Simulation summary

Formula	Symmetry	System	Method	Remark	Volume per atom [Å³ per atom]	measured
Al1 Cd1 In1 Se3 Te1	P1, #1	-	vdW-DF3-opt2	-	29	-
VPtSi (vanadium platinum silicide)	Pnma, #62	-	PBEsol	not the ground state	14	-
Zn4HgO5 (zinc mercury oxide)	I4/m, #87	-	PBEsol	-	11	-
Cs2ZrF6 (cesium hexafluorozirconate)	P-3m1, #164	-	optB88-vdW	-	19	volume 19.81 Å³/atom (diffraction)
rhombohedral Bi2Te3	R-3m	at 1.5 GPa	r²SCAN+D3(BJ)	-	33	Bi2Te3 (R-3m) at ambient pressure: volume 33.95 Å³/atom (diffraction)
BSe	Fmm2	-	SevenNet-0+D3(BJ) (machine-learned potential)	doubtful: it relaxed to a cell whose proportions differ from the given one's by over 8%	16	-
Fe2 La2 O3 S2	I4/mmm, #139	-	PET-OMat-S (machine-learned potential)	-	17	-
MoW2B6	R-3m	-	PET-MAD-S 1.6 (machine-learned potential)	-	9	-
TaIrCo intermetallic	P63/mmc, #194	-	PBEsol	-	14	-
YPdAs (yttrium palladium arsenide)	P63mc, #186	-	PBEsol	-	19	-
Al1 La1 Si1	P63/mmc, #194	-	optPBE-vdW	-	23	-
As2 Sc1 Si2 Zr1	P4mm, #99	-	r2SCAN	-	18	-
MoV2B6 (molybdenum vanadium boride)	P6/mmm, #191	-	PET-OMAD-S (machine-learned potential)	-	8	-
Pd2AlGaTe8 (palladium aluminum gallium telluride)	P-1, #2	-	PBEsol	-	25	-
Ca2GaAl intermetallic	Cmcm, #63	-	HSE12s	-	25	-
AlB4N5	R3m	at 15 GPa	PBEsol	-	6	-